First-principles data

[WC] monoclinic Ga₇P₂As₃Sb₂ in No. 8: atomic volume = 23.7 Å^3/atom
[LDA] monoclinic Cd₂Ge₃O₈ in No. 12: atomic volume = 11.1 Å^3/atom
[HSE06+D3] HfOI2 in R3m, at 1.5 GPa: lattice parameter a = 3.665 Å, lattice constant c = 23.53 Å, mass per unit volume = 8.159 g/cm^3, average nearest-neighbour interatomic distance = 2.591 Å, minimum distance from O to its nearest neighbors = 2.116 Å, distance from O to its farthest first-shell neighbor = 2.116 Å
[PBEsol] monoclinic Bi₂ScS₄Cl in No. 12: electron effective mass m* = 0.25 m_e
[PBEsol] alpha-cristobalite SiO₂ in No. 92: atomic volume = 14.9 Å^3/atom; vs experimental value: volume = 14.36 Å³/atom (301 K, diffraction)
[r2SCAN+D3(BJ)] XeC2O4F2 in C2/m: electron effective mass m* = 2.09 m_e
[r2SCAN] rhombohedral Mn₂O₃ in No. 167 (remark: doubtful: this method may have relaxed the cell to another structure than the given one): magnetic moment = 0.40 μB per atom
[r2SCAN] NaCaSb in F-43m: formation energy per atom = -0.95 eV/atom
[PET-OMat-S (machine-learned potential)] tetragonal AuAlTe₂ in No. 122: formation energy per atom = -0.30 eV/atom
[PET-OMat-S (machine-learned potential)] Mg3CdF8 in Cmmm, +1.5% biaxial strain in the (100) plane: E_strained − E_unstrained = 3.410 meV atom⁻¹, average in-plane stress (tensile positive) = 2.797 GPa
[PBEsol] orthorhombic LaNiSnSi in No. 63, +5.4% [100]/[010] shear strain: average DOS within approximately ±0.2 eV of the Fermi level = 0.408 states/eV per atom, E_strained − E_unstrained = 6.346 meV atom⁻¹, shear stress τ = 2.054 GPa
[PBEsol] monoclinic ScMnO₃ in No. 14 (remark: not the ground state): atomic volume = 10.2 Å^3/atom